Within GGA-PBEsol, ScGaMgSe2Te2 in C2 is found to have an average volume per atom of 29.8 Å3/atom.
BaAu2Ga2 in I4/mmm (+2.25% uniaxial strain along [001]) was studied in PET-OMat-S (machine-learned potential), where its average volume per atom equals 24.2 Å3/atom.
Rb$_{2}$TlInO$_{4}$ in P2/m ((010) plane strained biaxially by +1%) was studied in r²SCAN, where its average volume per atom equals 16.4 Å3/atom.
Within GGA-PBEsol, LaAuO$_{2}$ in R$\bar{3}$m (P = 12 GPa) is found to have an average volume per atom of 17.2 Å3/atom.
monoclinic AlNbO$_{4}$ ((001) plane strained biaxially by -1%) was studied in GGA-PBEsol, where its average volume per atom equals 11.6 Å3/atom.
ScPt$_{2}$Ni in P4/mmm was studied in GGA-PBEsol, where its average volume per atom equals 14.4 Å3/atom.
TaCu$_{3}$Al$_{2}$ in P4/mmm was studied in GGA-PBEsol, where its average volume per atom equals 13.3 Å3/atom.
double perovskite barium manganese tungstate was studied in MACE-MPA-0 (machine-learned potential) (remark: not the ground state), where its average volume per atom equals 14.6 Å3/atom.
Within PET-OMat-S (machine-learned potential), GaAlBAs$_{3}$ in P3m1 is found to have an average volume per atom of 20.4 Å3/atom.
Within GGA-PBEsol, Cd$_{2}$Sc$_{2}$O$_{5}$ in R3m is found to have an average volume per atom of 13.8 Å3/atom.
Within GGA-PBEsol, Zn$_{6}$SSe$_{2}$Te$_{3}$ in P3m1 is found to have an average volume per atom of 24.6 Å3/atom.
FeSi in Pm-3m (+1% biaxial strain in the (110) plane) was studied in GGA-PBEsol, where its average volume per atom equals 10.3 Å3/atom.
LiBiOSe in P4/nmm was studied in HSE06+D3(BJ), where its average volume per atom equals 16.7 Å3/atom.
Experiment gives unstrained VPt (P4/mmm) a volume of 14.08 Å³/atom (diffraction). VPt in P4/mmm (+2% biaxial strain in the (001) plane) was studied in r²SCAN, where its average volume per atom equals 14.4 Å3/atom.
When ZnTe (F-43m) is measured, the volume is 28.22 Å³/atom (diffraction). Within GGA-PBEsol, ZnTe in Pmmn is found to have an average volume per atom of 30.5 Å3/atom.
SrAl$_{2}$HfO$_{6}$ in R3 was studied in GGA-PBEsol, where its average volume per atom equals 10.5 Å3/atom.
Within HSE, LiSrCuF6 in P312 (+0.75% uniaxial strain along [1-100]) is found to have an average volume per atom of 13.3 Å3/atom.
Experiment gives unstrained Ba2SnO4 (I4/mmm) a volume of 16.17 Å³/atom (diffraction). K2NiF4-type Ba$_{2}$SnO$_{4}$ (uniaxial strain ε = +0.5% along [001]) was studied in PET-OMAD-S (machine-learned potential), where its average volume per atom equals 16.3 Å3/atom.
Al$_{3}$P$_{2}$As in P3m1 ((0001) plane strained biaxially by +0.75%) was studied in GFN1-xTB (tight binding), where its average volume per atom equals 21.7 Å3/atom.
Mg$_{3}$Y$_{2}$Hf in P4/mmm was studied in HSE, where its average volume per atom equals 25.4 Å3/atom.
Within r²SCAN, MgSnN2 in I-42d (+1% uniaxial strain along [100]) is found to have an average volume per atom of 14.0 Å3/atom.
Within GGA-PBEsol, MgZnSSe in P$\bar{4}$m2 ((001) plane strained biaxially by +3%) is found to have an average volume per atom of 22.9 Å3/atom.
SrPdZn$_{3}$ in I4mm was studied in GGA-PBEsol, where its average volume per atom equals 19.5 Å3/atom.
MnTiF6 in Fm-3m was studied in MACE-MPA-0 (machine-learned potential), where its average volume per atom equals 16.3 Å3/atom.